Calculated properties

Compound & Space group & System & Method & Remark & Result & lab value \\
\hline
Ga$_2$In$_4$NPSb$_4$ & No. 25 & - & r2SCAN & - & calculated band gap 0.00 eV & - \\
LiSeO$_3$F & No. 12 & - & r2SCAN+D3(BJ) & - & lowest optical phonon at the zone centre (negative if imaginary) 26.92 cm⁻¹ & - \\
K$_2$GeAs$_2$ & No. 72 & - & HSE06 & - & volume 31.2 Å³ per atom & volume = 30.58 Å³/atom (diffraction) \\
ThTeF2 & Pmmn & -0.8% uniaxial strain along [001] & WC & - & calculated smallest direct gap 1.247 eV & - \\
AgSc$_5$Se$_8$ & No. 216 & - & PBEsol & - & bulk modulus 66 GPa & - \\
SrBaO$_4$ & No. 65 & +1% biaxial strain in the (100) plane, other dimensions held & PBEsol & without LO-TO splitting & highest zone-center phonon frequency 923 cm⁻¹ & - \\
Mg3Mn3Se4Te2 & P3m1 & +2% biaxial strain in the (0001) plane & PBEsol & not the ground state & largest spin moment on one atom 4.378 μB; energy relative to the unstrained cell 4.626 meV/atom; mean in-plane stress, positive in tension 1.343 GPa & - \\
Sn$_2$BaO$_3$ & No. 15 & +2.25% shear strain between [001] and [010] & vdW-DF2 & - & calculated band gap 1.49 eV & - \\
AlAgBa & No. 129 & - & PBEsol & - & formation energy -0.21 eV per atom & - \\
PbSe$_2$ & No. 205 & - & PET-OMAD-S (machine-learned potential) & - & volume 30.4 Å³ per atom & - \\
VCu$_2$LiSeS$_3$ & No. 8 & - & HSE06 & - & volume 22.7 Å³ per atom & - \\
W2SeSTe2 & #1 & - & rVV10 & doubtful & mean electron effective mass 0.72 electron masses & - \\